Computed values

According to DFT (PBEsol), IrMoWO9 (P4mm, tetragonal) (at p = 12 GPa) (remark: doubtful: the average over energy may be far from the value at the Fermi level itself, and can even change the other way) has a DOS near EF (about ±0.4 eV) of 0.261 states/eV per atom. At the DFT (PBEsol) level, Al2CuO2S2 (Imma, orthorhombic) (+0.5% axial strain in the [010] direction) shows a DOS near EF (about ±0.4 eV) of 0.268 states/eV per atom, a strain energy per atom of 0.075 meV/atom and a uniaxial normal stress (compression negative) of 0.527 GPa. At the PBE+D3(BJ) level, TaMo3S8 (P-6m2) (-1.5% biaxial strain in the (0001) plane) shows a DOS near EF (about ±0.4 eV) of 0.175 states/eV per atom, a strain energy per atom of 7.847 meV/atom and a half-trace of the in-plane stress tensor (compression negative) of -4.505 GPa. At the DFT (PBEsol) level, NbTi2N3 (Fmmm, orthorhombic) shows a DOS near EF (about ±0.4 eV) of 0.418 states/eV per atom. At the r2SCAN meta-GGA level, InSb5Al2N8 (I-4m2, tetragonal) (at the lattice parameters of InGa5Al2N8) shows a DOS near EF (about ±0.4 eV) of 0.276 states/eV per atom. At the PBE+D3(BJ) level, NbZr3Se8 (Pmm2, orthorhombic) shows a DOS near EF (about ±0.4 eV) of 0.277 states/eV per atom. At the TPSS level, CoNiSi4 (I41/amd) shows a DOS near EF (about ±0.4 eV) of 0.186 states/eV per atom. At the DFT-LDA level, SbB7N8 (Imm2, orthorhombic) (at the lattice parameters of AlB7N8) shows a DOS near EF (about ±0.4 eV) of 0.161 states/eV per atom. According to r2SCAN meta-GGA, Ni8CoFe2Mn (Pmm2, orthorhombic) (+2.4% axial strain in the [010] direction) has a DOS near EF (about ±0.4 eV) of 0.557 states/eV per atom, a DOS spin polarization near EF of -42.07 % and a largest atomic spin magnetic moment of 3.628 Bohr magnetons. At the DFT (PBE) level, TiTaNb5Ru7 (Amm2) (-2% uniaxial strain along [100]) shows a DOS near EF (about ±0.4 eV) of 0.845 states/eV per atom, a strain energy per atom of 5.998 meV/atom and a uniaxial normal stress (compression negative) of -5.990 GPa. According to r2SCAN meta-GGA, C14 Os2Zr (-1.2% equibiaxial strain in (0001)) has a DOS near EF (about ±0.4 eV) of 0.815 states/eV per atom, a strain energy per atom of 7.520 meV/atom and a half-trace of the in-plane stress tensor (compression negative) of -6.022 GPa. According to vdW-DF2, Ta3RuO8 (R-3, rhombohedral) (remark: doubtful: the average over energy may be far from the value at the Fermi level itself, and can even change the other way) has a DOS near EF (about ±0.4 eV) of 0.469 states/eV per atom. According to MS2, Co (Fm-3m) (spins alternating (111) planes) has a DOS near EF (about ±0.4 eV) of 1.057 states/eV per atom and a largest atomic spin magnetic moment of 1.247 Bohr magnetons. Measurements on Co (cubic close-packed (fcc), nanocrystalline, Fm-3m) find an ordered moment of 1.8 μB (film, 21.6 nm, for Co, 300 K, SQUID magnetometry). According to DFT (PBEsol), Mo4GaSe8 (F-43m) (+0.8% biaxial strain in the (001) plane) (remark: doubtful) has a DOS near EF (about ±0.4 eV) of 0.379 states/eV per atom. At the DFT (PBE) level, V3MnLi2O8 (R-3m, rhombohedral) (at p = 2 GPa) shows a DOS near EF (about ±0.4 eV) of 0.542 states/eV per atom, a DOS spin polarization near EF of 59.76 % and an enthalpy relative to the R3m phase of -5.42 meV/atom. At the AM05 level, W2MoSe9 (Cmmm, orthorhombic) shows a DOS near EF (about ±0.4 eV) of 0.806 states/eV per atom.